{"formula": "SrNi2As2", "sg": "I4/mmm", "case": "(100) surface, 6.2 Å film", "xc": "PBE", "computed band-gap energy [eV]": 0.00, "experiment": "bulk SrNi2As2 (I4/mmm): band gap 0 eV (a metal, no gap)"}
{"formula": "monoclinic ordered Ga₀.₂₅Al₀.₇₅P₀.₂₅Sb₀.₇₅ (010) surface", "sg": "Cm", "case": "10.6 Å slab", "xc": "HSE06", "computed band-gap energy [eV]": 1.10}
{"formula": "trigonal CGeSi₂ (112̄0) surface", "sg": "P3m1", "case": "6.9 Å slab", "xc": "PBEsol+D3(BJ)", "remark": "doubtful: the gap is so narrow that the bands may be crossed or inverted", "computed band-gap energy [eV]": 0.10}
{"formula": "1T-stannic selenide", "xc": "PBE+D3(BJ)", "computed band-gap energy [eV]": 0.33, "experiment": "band gap 1.2 eV (300 K, optical absorption)"}
{"formula": "NbNiAl2", "sg": "I-4m2", "case": "(100) surface, 9.4 Å film", "xc": "PBEsol", "computed band-gap energy [eV]": 0.00}
{"formula": "trigonal AlAsPTl (112̄0) surface", "sg": "P3m1", "case": "12.3 Å slab", "xc": "HSE06", "computed band-gap energy [eV]": 1.08}
{"formula": "zinc-blende ZnSe", "sg": "F-43m", "xc": "HSE06@PBE", "computed band-gap energy [eV]": 2.40, "experiment": "band gap 2.82 eV (zincblende, direct)"}
{"formula": "orthorhombic BiCa₈O₂Sb₃", "sg": "Amm2", "xc": "rSCAN", "computed band-gap energy [eV]": 1.20}
{"formula": "monoclinic ordered WS₀.₅Se₁.₅", "sg": "P2/m", "case": "2D form, 2 monolayers", "xc": "revPBE", "computed band-gap energy [eV]": 1.21}
{"formula": "tetragonal BaO₁₂PbSn₄Sr₂", "sg": "P4/mmm", "xc": "LDA", "computed band-gap energy [eV]": 0.83}
{"formula": "trigonal C₂SiTi", "sg": "P3m1", "xc": "HSE06", "computed band-gap energy [eV]": 1.73}
{"formula": "rhombohedral MnNb (101̄0) surface", "sg": "R3̄m", "case": "5.2 Å slab", "xc": "LDA", "remark": "doubtful", "computed band-gap energy [eV]": 0.00}
{"formula": "ordered Ni₂Ge₀.₅Si₀.₅", "case": "thin (010)-oriented layer, around 10 Å in thickness, indices relative to the ordered structure's axes, outermost Ge exchanged for Ti", "xc": "PBE", "computed band-gap energy [eV]": 0.00}
{"formula": "tetragonal ordered AcOBr₀.₇₅Cl₀.₂₅", "sg": "I4mm", "xc": "PBEsol", "computed band-gap energy [eV]": 4.03}
{"formula": "trigonal As₂In₃P", "sg": "P3m1", "xc": "HSEsol", "computed band-gap energy [eV]": 0.64, "experiment": "As2In3P (alloy, F-43m): band gap 0.7 eV (0 K, transmission edge and photoluminescence)"}
{"formula": "KCdSb", "sg": "P4/nmm", "case": "(100) surface, 19.2 Å film", "xc": "PBE", "computed band-gap energy [eV]": 0.30}